Calculated properties

[r2SCAN+rVV10] Fr6ScSb3 (P21/m): computed band gap = 0.4 eV
[HSEsol] YCuMg₃S₅ (Pnnm): computed band gap = 2.5 eV
[r2SCAN] scandium orthoniobate (Cmcm): computed band gap = 3.9 eV [lab value: ScNbO4 (monoclinic wolframite-type, P2/c): band gap 4.8 eV (powder, UV-vis diffuse reflectance)]
[r2SCAN+rVV10] LiGdHg10Se4S8 (P1): computed band gap = 0.3 eV